{"formula": "ZrP2S7", "sg": "C2", "xc": "r2SCAN+rVV10", "calculated E_gap [eV]": 1.67}
{"formula": "YPtPb", "sg": "P-62m, #189", "xc": "DFT-r2SCAN", "calculated E_gap [eV]": 0.00}
{"formula": "RbPtSb", "sg": "P21/c", "xc": "DFT-HSE06", "calculated E_gap [eV]": 0.00}
{"formula": "CsSbO2", "sg": "P-4, #81", "xc": "DFT-HSE06", "calculated E_gap [eV]": 3.77}
{"formula": "NbBr5", "sg": "P-1, #2", "experimental value": "NbBr5 (phase not stated): band gap 2.0 eV", "xc": "DFT-HSE06", "calculated E_gap [eV]": 2.41}
{"formula": "TiNb2MoN4", "sg": "P-6m2", "xc": "DFT-r2SCAN", "calculated E_gap [eV]": 0.00}
{"formula": "Mg2(CO3)I2", "sg": "P321, #150", "xc": "DFT-r2SCAN", "calculated E_gap [eV]": 4.05}
{"formula": "Na5LaW4O16", "sg": "I41/a, #88", "case": "nonmagnetic calculation", "xc": "DFT-r2SCAN", "calculated E_gap [eV]": 5.24}
{"formula": "KMgBi", "sg": "P4/nmm, #129", "experimental value": "band gap 0.02 eV (single crystal, 5.2 K, scanning tunnelling spectroscopy)", "xc": "DFT-HSE06", "calculated E_gap [eV]": 0.00}
{"formula": "YbZrO3", "sg": "R3c, #161", "xc": "DD-r2SCANH with spin-orbit coupling", "calculated E_gap [eV]": 1.06}
{"formula": "K2CuBi", "sg": "Cmcm, #63", "xc": "DFT-HSE06", "calculated E_gap [eV]": 1.39}
{"formula": "Mn2PbAs2", "sg": "P-3m1, #164", "xc": "DFT-HSE06", "calculated E_gap [eV]": 0.83}